r²SCAN+rVV10 gives Th5Bi3 (space group P63/mcm) an energy of formation of -0.5 eV/atom.
r²SCAN+rVV10 gives GeSi4H2Br (space group C2/m) a bulk modulus of 25 GPa.
r²SCAN, against HSE06's band edges predicts that the F_i defect in AlGaO3 (space group No. 33) has a defect's donor level, below the conduction-band bottom of 2.22 eV, a defect's acceptor level, above the valence-band top of 3.24 eV and a defect's deepest level, from the nearer band edge of 2.22 eV.
r²SCAN+rVV10 gives TaLiTe2 (space group No. 194) a volume of 22 Å³/atom.
r²SCAN+rVV10 predicts that SiB4CP4 (space group No. 8) has a density of 3.03 g/cm³, an energy above competing phases of 52 meV/atom and a cohesive energy of 5.60 eV/atom.
r²SCAN gives a dilute Cu solute in Sc3Ti3N5 (space group P21/m) a heat of solution of Cu of 3.23 eV, a heat of solution of Cu at saturation of 3.30 eV, a change of volume by one atom of Cu of 11.3 Å³ and an excess of the heat at saturation over that from the element of 0.07 eV.
r²SCAN gives Ni3CoO6 (space group R3) a volume of 9 Å³/atom.
r²SCAN+U+rVV10 predicts that NaNi3O6 (space group C2/m) has a theoretical band gap of 0.8 eV.
a learned potential, on a structure that the potential relaxed and DFT didn't predicts that TiB2 (space group No. 191) has a volume by a learned potential, on a structure that it relaxed and DFT didn't of 8.45 Å³ per atom, a formation energy by a learned potential, on a structure that it relaxed and DFT didn't of -1.050 eV per atom and an energy above rivals by a learned potential, on a structure that it relaxed and DFT didn't of -249 meV per atom. When it is measured, the volume is 8.55 Å³/atom (diffraction) and the formation enthalpy is -323.8 kJ/mol (298 K).
r²SCAN predicts that the (11-20) surface of Sc5Pd4Pt5ZnSn4 (space group R3m) has a surface energy of 1.2 J/m2.
HSE predicts that Tl2Ge2S3 (space group No. 166) has a band gap of a free layer in HSE06 of 0.88 eV.
r²SCAN gives NaSr3CrRu2ReO16 (space group P-4m2) a density of 4.22 g/cm³, an energy above competing phases of 33 meV/atom and a cohesive energy of 5.15 eV/atom.
r²SCAN+rVV10 predicts that TiCu2Cs2GeO6 (space group No. 11) has a volume of 20 Å³/atom.
r²SCAN predicts that Cu3AuAl4O8 (space group R-3m) has a shear modulus of 90 GPa and a Young's modulus of 232 GPa.
GGA-PBEsol predicts that Al8IrNi8Si2 (space group No. 166) has a volume of 12 Å³/atom.
HSE predicts that YIn3O6 (space group Ia-3) has a theoretical band gap of 3.2 eV.
r²SCAN predicts that Al4GaPd4 (space group No. 166) has a density of 7.33 g/cm³, an energy above competing phases of 34 meV/atom, a cohesive energy of 4.52 eV/atom and a states at Fermi level of 0.23 per eV per atom.
r²SCAN gives Ba3O4 (space group No. 194) a bulk modulus of 52 GPa.
r²SCAN+rVV10 gives ZnCdBi2O4BrCl (space group No. 6) a net moment of 0.0 μB/atom.
r²SCAN gives Na2Si2O5 (space group I4/m) a bulk modulus of 48 GPa.
r²SCAN+rVV10 predicts that ThO4C (space group No. 190) has a net moment of 0.0 μB/atom.
r²SCAN+U predicts that a V6Ca10O25(11-22) slab (space group No. 174) has a surface energy of 0.8 J/m2.
r²SCAN+rVV10 predicts that Li2AgAs (space group F-43m) has a shear modulus of 26 GPa and a Young's modulus of 69 GPa.
r²SCAN gives AlW2Si3 (space group No. 99) a net moment of 0.0 μB/atom.